Computed values

With HSE, we obtain for YMnCrO6 [P-31c] a calculated band gap Eg of 1.85 eV.
With r²SCAN, we obtain for Sn6Au5Ag [C2/m] a calculated band gap Eg of 0.00 eV.
With HSE, we obtain for C7H6Cl2N2S [P-1] a calculated band gap Eg of 4.17 eV.
With HSE, we obtain for MoVLiO4Cl [P21/m] a calculated band gap Eg of 1.98 eV.
With r2SCAN+U+rVV10, we obtain for MnCsICl6 [C2] a calculated band gap Eg of 0.67 eV.
Calculations on NbTi2C3 [Pnma] with r²SCAN yield a calculated band gap Eg of 0.00 eV.
Calculations on Bi2DyK3Se6 [C2/m] with HSE (remark: 4f levels left out) yield a calculated band gap Eg of 2.49 eV.
With r²SCAN, we obtain for MgZn2Ga3 [Cmmm] a calculated band gap Eg of 0.00 eV.
With r²SCAN, we obtain for VFeAs2 [Pmc21] a calculated band gap Eg of 0.00 eV.
Experiment gives BaGa2GeSe6 (alloy, R3) a band gap of 2.22 eV. Calculations on BGGSe (BaGa2GeSe6) [P1] with GW (G₀W₀@r2SCAN) yield a calculated band gap Eg of 3.20 eV.
Calculations on Ir4Sr7O19 [P-1] with HSE yield a calculated band gap Eg of 1.89 eV.
Calculations on MnZr(BO3)2 [R-3] with r2SCAN+U yield a calculated band gap Eg of 3.69 eV.
In the lab, CsI (Pm-3m) shows a band gap of 6.2 eV. With HSE, we obtain for CsCl-type cesium iodide [Pm-3m] a calculated band gap Eg of 4.96 eV.
With HSE, we obtain for Sr2HgSbP [Cmc21] a calculated band gap Eg of 0.51 eV.
Calculations on Os2Y3O10 [P-1] with r²SCAN yield a calculated band gap Eg of 0.00 eV.
With HSE, we obtain for K2WOCl5 [I4mm] a calculated band gap Eg of 2.73 eV.
With HSE, we obtain for ordered Rb1.5Li0.5ThS3 [C2/m] a calculated band gap Eg of 3.79 eV.
With HSE, we obtain for Bi6TiV2O16 [C2] a calculated band gap Eg of 3.47 eV.
Calculations on ordered Cs0.5Rb0.5CdSb [P-3m1] with r2SCAN+rVV10 yield a calculated band gap Eg of 0.48 eV.
Calculations on BiRh2BaSb [P21/m] with HSE yield a calculated band gap Eg of 0.00 eV.
With r²SCAN, we obtain for ZnCu5Sc6 [Cmmm] a calculated band gap Eg of 0.00 eV.
With HSE, we obtain for Ta2CoS6 [C2/m] a calculated band gap Eg of 0.44 eV.
Calculations on GaZr4C2P [P-6m2] with r²SCAN yield a calculated band gap Eg of 0.00 eV.
Experimentally, MoO3 (orthorhombic layered, Pnma) has a band gap of 3.0 eV. With GW (G₀W₀@r2SCAN), we obtain for beta′-molybdenum trioxide [P21/c] a calculated band gap Eg of 3.08 eV.